Calculated properties

Task: estimate the revTPSS result for LaCu3Si in No. 99.
Answer: average DOS within approximately ±0.2 eV of the Fermi level 0.617 states/eV per atom

Task: estimate the DFT (LDA) result for Si5C in No. 156.
Answer: average DOS within approximately ±0.2 eV of the Fermi level 0.140 states/eV per atom

Q: What does DFT-HSE06 give for Zr2CuH2 in No. 139 (at the lattice parameters of Zr2PdH2)?
A: The average DOS within approximately ±0.2 eV of the Fermi level is 0.482 states/eV per atom.

Q: What does revTPSS give for Mo2RuNi in No. 25?
A: The average DOS within approximately ±0.2 eV of the Fermi level is 1.010 states/eV per atom, the mean Fermi velocity ⟨v_F⟩ is 3.488 10⁵ m/s and the structural energy difference relative to the P4/mmm form is 54.42 meV per atom.

Q: What does DFT-PBEsol give for In2NbVO8 in No. 3?
A: The formation enthalpy is -2.21 eV/atom.

Task: estimate the MEAM (force field) result for PdCo8 in I4/mmm (+3% biaxial strain in the (001) plane) (remark: without LO-TO splitting).
Answer: top zone-centre optical mode 296 1/cm

Task: estimate the SevenNet-l3i5 (machine-learned potential) result for In4Br3Cl in No. 8.
Answer: formation enthalpy -0.78 eV/atom

Q: What does PET-OMat-S (machine-learned potential) give for TaNbCo3Cu in No. 160 (under biaxial strain of -1.5% in the (0001) plane)?
A: The atomic volume is 12.7 Å^3/atom.

Q: What does DFT-PBEsol give for La2ScAu in No. 99?
A: The formation enthalpy is -0.37 eV/atom.

Q: What does DFT-PBEsol give for TaSb2 in No. 129?
A: The average DOS within approximately ±0.2 eV of the Fermi level is 0.566 states/eV per atom, the ħω_p (directional average) is 3.708 eV, the basal-plane Drude plasma energy ħω_p is 4.141 eV, the intraband plasma energy for polarisation parallel to the c axis is 2.636 eV, the direction-averaged resistivity scaling figure of merit (ρ_0λ) is 17.63 10⁻¹⁶ Ω m² and the in-plane ρλ product is 15.00 10⁻¹⁶ Ω m².

Task: estimate the r2SCAN+D3(BJ)-ATM+SOC result for SrTlAlTeSe3 in No. 39 (remark: doubtful: it includes the strain energy of another functional's geometry).
Answer: formation enthalpy -1.06 eV/atom

Task: estimate the HISS+SOC result for Ca3Hf2ZrO9 in No. 65.
Answer: calculated band-gap energy 6.00 eV

Task: estimate the rVV10 result for P4O2S2TeSe in No. 8 (remark: without LO-TO splitting).
Answer: top zone-centre optical mode 727 1/cm

Task: estimate the DFT-HSE06 result for In3BSbAs3 in No. 38.
Answer: atomic volume 25.6 Å^3/atom

Q: What does DFT-HSE06 give for Sr2AlNbO6 in No. 225 (under biaxial strain of +2% in the (111) plane)?
A: The calculated band-gap energy is 4.42 eV.

Task: estimate the AM05 result for TiNbO4 in No. 119.
Answer: average DOS within approximately ±0.2 eV of the Fermi level 0.649 states/eV per atom, spin polarization near the Fermi level 54.56 % and maximum site-projected spin moment 0.407 μB

Q: What does DFT-PBEsol give for Au2TeS3 in No. 9?
A: The density ρ is 7.509 g/cc, the mean nearest-neighbor separation is 2.322 Å, the a is 6.810 Å, the b-axis lattice constant is 11.32 Å, the unit-cell parameter c is 7.842 Å and the angle between the a and c axes of the conventional cell is 115.3 °.

Task: estimate the PET-OMAD-S (machine-learned potential) result for SbP3 in No. 146.
Answer: directionally averaged lattice thermal conductivity κ_L at 300 K 4.680 W/(m·K), κ_L perpendicular to c at 300 K 4.193 W/(m·K), c-axis component of the lattice thermal conductivity tensor at 300 K 5.653 W/(m·K) and Tr(κ_L)/3 at 300 K with zero isotopic mass variance 4.686 W/(m·K)

Task: estimate the BLYP result for YMn2O6 in No. 162 (remark: doubtful: it includes the strain energy of another functional's geometry).
Answer: formation enthalpy -2.35 eV/atom

Q: What does MACE-MPA-0 (machine-learned potential) give for TiNb2Fe2Pd in No. 107?
A: The VRH shear modulus G is 41.60 GPa, the VRH Young's modulus is 115.3 GPa, the max. Γ phonon freq. (computed cell) is 281.9 1/cm, the mixing enthalpy with respect to P4/mmm Ti3Fe2Pd and P4/mmm Nb3Fe2Pd is -4.621 meV per atom, the Poisson's ratio (Hill) is 0.385 and the longitudinal sound velocity v_l (polycrystalline) is 5.139 km s⁻¹.

Task: estimate the DFT-PBEsol result for Be5Zn in No. 216.
Answer: average DOS within approximately ±0.2 eV of the Fermi level 0.114 states/eV per atom, VRH shear modulus G 107.2 GPa, VRH Young's modulus 247.8 GPa, elastic stiffness constant C11 255.2 GPa, elastic stiffness constant C12 52.54 GPa and elastic stiffness constant C44 111.2 GPa

Task: estimate the DFT-r2SCAN result for Pt2CoAl3 in No. 123 (uniaxial strain ε = +0.75% along [110]).
Answer: a 2.843 Å, unit-cell parameter c 9.921 Å, density ρ 10.98 g/cc, mean nearest-neighbor separation 2.564 Å, minimum first-shell distance around Co 2.460 Å and maximum first-shell bond length around cobalt 2.471 Å

Task: estimate the DFT-HSE06 result for LaSF in No. 129.
Answer: calculated band-gap energy 2.42 eV
Experimentally, LaSF (P4/nmm) has a band gap of 2.71 eV (powder, diffuse reflectance).

Q: What does DFT-r2SCAN give for Y3Zn2CdIn6 in No. 12 (uniaxial strain ε = -1% along [010])?
A: The average DOS within approximately ±0.4 eV of the Fermi level is 0.331 states/eV per atom, the E_strain is 0.760 meV per atom and the applied uniaxial stress (σ > 0 for tension) is -1.155 GPa.